With DFT-PBEsol, we obtain for SnSi2 in No. 119 (fixed GeSi2 cell) a density of states within about 0.2 eV of the Fermi energy of 0.041 states/eV per atom. Calculations on TiN (under 1.5 GPa pressure) with DFT (r2SCAN) yield a density of states within about 0.2 eV of the Fermi energy of 0.406 states/eV per atom, an average Fermi velocity of 7.307 10⁵ m/s, a direction-averaged Drude plasma frequency of 7.897 eV and an orientation-averaged ρλ product of 5.986 10⁻¹⁶ Ω m². In experiments on TiN (Fm-3m) at ambient pressure, the plasma energy is 7 eV. With revPBE, we obtain for α′-Ag3In in No. 221 a density of states within about 0.2 eV of the Fermi energy of 0.316 states/eV per atom and an average Fermi velocity of 11.95 10⁵ m/s. Calculations on LaIrSi3 in No. 107 (+1% (001) biaxial strain) with DFT-PBE yield a density of states within about 0.2 eV of the Fermi energy of 0.340 states/eV per atom, an elastic strain energy of 2.440 meV atom⁻¹ and a ⟨σ_∥⟩ (tension positive) of 2.102 GPa. With DFT-PBE, we obtain for Al3N2P in No. 156 a density of states within about 0.2 eV of the Fermi energy of 0.110 states/eV per atom. Calculations on Hf3WAl2C2 in No. 156 with DFT (r2SCAN) yield a density of states within about 0.2 eV of the Fermi energy of 0.280 states/eV per atom, a Voigt–Reuss–Hill shear modulus of 121.4 GPa, a modulus of elasticity (Hill average) of 291.6 GPa, an elastic modulus C11 of 320.4 GPa, an elastic modulus C12 of 77.02 GPa and an elastic modulus C13 of 91.89 GPa. Calculations on Nb3In in No. 223 with DFT-PBEsol yield a density of states within about 0.2 eV of the Fermi energy of 1.557 states/eV per atom. With DFT (r2SCAN), we obtain for Ta2NbN3 in No. 189 a density of states within about 0.2 eV of the Fermi energy of 0.108 states/eV per atom, a direction-averaged Drude plasma frequency of 3.175 eV, an ω_p (basal plane) of 3.203 eV, a bare c-axis plasma frequency ω_p,c of 3.117 eV, an orientation-averaged ρλ product of 35.33 10⁻¹⁶ Ω m² and a ρ_0λ within the basal plane of 34.45 10⁻¹⁶ Ω m². With DFT (r2SCAN), we obtain for hcp Y in No. 194 (+1.5% (0001) biaxial strain) a density of states within about 0.2 eV of the Fermi energy of 1.837 states/eV per atom, an average Fermi velocity of 2.884 10⁵ m/s, a direction-averaged Drude plasma frequency of 3.900 eV, an ω_p (basal plane) of 3.199 eV, a bare c-axis plasma frequency ω_p,c of 5.016 eV and an orientation-averaged ρλ product of 10.97 10⁻¹⁶ Ω m². With WC, we obtain for HgBe2P2 in P-3m1 a density of states within about 0.2 eV of the Fermi energy of 0.231 states/eV per atom. With DFT (r2SCAN), we obtain for Zr3Al in Pm-3m a density of states within about 0.2 eV of the Fermi energy of 0.708 states/eV per atom and an average Fermi velocity of 3.289 10⁵ m/s. Calculations on Co2ZrSi2 in No. 139 (under 15 GPa pressure) with DFT (LDA) yield a density of states within about 0.2 eV of the Fermi energy of 0.442 states/eV per atom. With DFT-PBE, we obtain for AgAl5 in No. 10 a density of states within about 0.2 eV of the Fermi energy of 0.358 states/eV per atom. Calculations on rutile-type RuO2 (+2% (001) biaxial strain) with DFT-PBEsol yield a density of states within about 0.2 eV of the Fermi energy of 0.657 states/eV per atom, a direction-averaged Drude plasma frequency of 3.612 eV, an ω_p (basal plane) of 3.626 eV, a bare c-axis plasma frequency ω_p,c of 3.584 eV, an orientation-averaged ρλ product of 11.40 10⁻¹⁶ Ω m² and a ρ_0λ within the basal plane of 11.55 10⁻¹⁶ Ω m². Measurements on unstrained RuO2 (P42/mnm) find a plasma energy of 5.22 eV (Drude term of Drude-Lorentz fit, bulk) and a plasma energy of 3.16 eV (in the basal plane, reflectivity). Calculations on α-Ti in No. 194 with DFT-PBE yield a density of states within about 0.2 eV of the Fermi energy of 1.084 states/eV per atom and an average Fermi velocity of 2.580 10⁵ m/s. With DFT-PBEsol, we obtain for InAu2Sb in No. 187 a density of states within about 0.2 eV of the Fermi energy of 0.334 states/eV per atom, an average Fermi velocity of 9.601 10⁵ m/s, a direction-averaged Drude plasma frequency of 6.416 eV, an ω_p (basal plane) of 6.730 eV, a bare c-axis plasma frequency ω_p,c of 5.739 eV and an orientation-averaged ρλ product of 12.60 10⁻¹⁶ Ω m². With rev-vdW-DF2, we obtain for Pd2In3 in No. 164 a density of states within about 0.2 eV of the Fermi energy of 0.312 states/eV per atom. With PW91, we obtain for CsCl-type RuGa a density of states within about 0.2 eV of the Fermi energy of 0.934 states/eV per atom and an average Fermi velocity of 4.657 10⁵ m/s. Calculations on L10 TiGa with DFT-PBEsol yield a density of states within about 0.2 eV of the Fermi energy of 0.696 states/eV per atom, an average Fermi velocity of 4.239 10⁵ m/s, a Voigt–Reuss–Hill shear modulus of 76.16 GPa, a modulus of elasticity (Hill average) of 191.0 GPa, an elastic modulus C11 of 214.1 GPa and an elastic modulus C12 of 72.77 GPa. Calculations on hcp Tc in No. 194 with DFT-PBE yield a density of states within about 0.2 eV of the Fermi energy of 1.012 states/eV per atom and an average Fermi velocity of 4.986 10⁵ m/s. With SCAN, we obtain for PtCu in P63/mmc a density of states within about 0.2 eV of the Fermi energy of 1.200 states/eV per atom and an average Fermi velocity of 2.912 10⁵ m/s. Calculations on InBNAs in No. 160 with DFT-PBEsol yield a density of states within about 0.2 eV of the Fermi energy of 0.043 states/eV per atom, a Voigt–Reuss–Hill shear modulus of 65.97 GPa, a modulus of elasticity (Hill average) of 167.5 GPa, an elastic modulus C11 of 225.3 GPa, an elastic modulus C12 of 66.60 GPa and an elastic modulus C13 of 54.18 GPa. With DFT (r2SCAN), we obtain for Nb3Ga in No. 223 (fixed Mo3Ga cell) a density of states within about 0.2 eV of the Fermi energy of 1.107 states/eV per atom. With DFT-PBEsol, we obtain for AuNi2Si in No. 225 a density of states within about 0.2 eV of the Fermi energy of 0.507 states/eV per atom and an average Fermi velocity of 6.571 10⁵ m/s.